Simulation summary

compound, space group, case, method, remark, net spin moment [μ_B/atom], experiment
CsCl-type cobalt monosilicide, -, spins antiparallel between neighbouring (001) planes, HSE06, -, 0.00, -
AlFeRu2, Fm-3m, "biaxial ε∥ = -1.6%, (110) plane", PBEsol+SOC, not the ground state, 0.74, -
Ca2LiO6Ru, I4/m, +1.6% axial strain along [110] at fixed cross-section, r2SCAN+D3(BJ)-ATM, -, 0.10, -
HfMnO9Pb3Ti, P3m1, -, r2SCAN, -, 0.20, -
W3CoNi4, P4/mmm, -, SCAN, -, 0.29, -
Cd3Mg4MnS4Te4, Cm, +4.5% axial strain along [010] at fixed cross-section, r2SCAN, -, 0.31, -
Cr3GaHfSe8, R3m, 120° spin structure, HSE06, -, 0.00, -
L12 trinickel aluminide, -, [111] axis strained uniaxially by -1.6%, vdW-DF2, -, 0.17, "unstrained Ni3Al (L12, Pm-3m): saturation moment per atom = 0.0575 μB"
plutonium monosilicide, Pnma, -, GAM, -, 3.05, saturation moment per atom = 0.165 μB (saturation magnetisation)
gadolinium disulfide, P21/c, -, r2SCANh, -, 2.33, -
VZn3, P63/mmc, -, PBEsol, -, 0.00, -
Fe3HfNiPt, Pmm2, pressure: 2.5 GPa, HSE06, -, 1.57, -
MnRuBr6, C2/m, -, HSE06, -, 0.87, -
Br6CaCr, R-3, -, BEEF-vdW, -, 0.25, -
Co5Fe2Ni, I4/mmm, -, HSE06, -, 2.10, -
Heusler MnRh2Si, -, -, PBEsol, -, 1.15, -